Calculated properties

formula; symmetry; case; method; remark; result; experiment
rutile ZnF2; -; -; HSE06@PBE; -; computed band gap 6.1 eV; band gap = 7.0 eV
ZnMn2S4; Fd-3m; -; revPBE; -; "density of states within about 0.4 eV of the Fermi level 0.496 states/eV per atom; spin polarisation near the Fermi level -83.40 %; largest spin moment on one atom 1.972 μB"; -
rhombohedral AgInTe2; No. 160; +1.6% (11-20) biaxial strain, out-of-plane dimension fixed; PBE; -; "density of states within about 0.2 eV of the Fermi level 0.211 states/eV per atom; mean Fermi velocity 3.112 10⁵ m/s; energy relative to the unstrained cell 3.737 meV/atom; mean in-plane stress, positive in tension 1.103 GPa"; -
Cu2FeF5; C2/c; -; PBE+U; -; net moment 0.6 μB per atom; -
trigonal CaBe2As2; No. 164; +2% [0001] uniaxial strain; r²SCAN; -; "energy relative to the unstrained cell 3.042 meV/atom; uniaxial stress, positive in tension 2.783 GPa"; -
γ′-Pt3Al; -; -; PBEsol; -; "density 17.50 g/cm³; mean distance to the nearest neighbour 2.738 Å; lattice constant a 3.873 Å; shortest distance from Pt to another atom 2.738 Å"; "a = 3.876 Å (Cu3Au type); Pt3Al (phase not stated): density = 17.453 g/cm³ (X-ray)"
Sn2CGe; R3m; -; PET-OMat-S (machine-learned potential); -; bulk modulus 62 GPa; -
AlSb; -; 2D form, -1.5% in-plane uniaxial strain perpendicular to the shortest lattice vector; PBEsol; -; "density of states within about 0.2 eV of the Fermi level 0.481 states/eV per atom; uniaxial stress, positive in tension 0.391 N/m"; -
hexagonal Mg2Ag3In3; No. 187; -; LDA; without LO-TO splitting; top optical phonon 267 cm⁻¹; -
monoclinic InLiP2O6; No. 5; -; r²SCAN; doubtful: it includes the strain energy of another functional's geometry; energy of formation -2.0 eV per atom; -
trigonal Zn2SSe; No. 156; -; HSE06@PBE; -; computed smallest direct gap 2.408 eV; -
orthorhombic tridymite (SiO2); C2221; +0.75% biaxial strain in the (001) plane; PBEsol; -; "lattice constant a 5.036 Å; lattice constant b 8.942 Å; lattice constant c 8.320 Å; density 2.130 g/cm³; mean distance to the nearest neighbour 1.615 Å; shortest distance from Si to its first shell of neighbours 1.610 Å"; "SiO2 (C2221): a = 5.034, b = 8.755, c = 8.212 Å (diffraction, on the paper's own axes); unstrained SiO2 (α-tridymite, C2221): density = 2.26 g/cm³"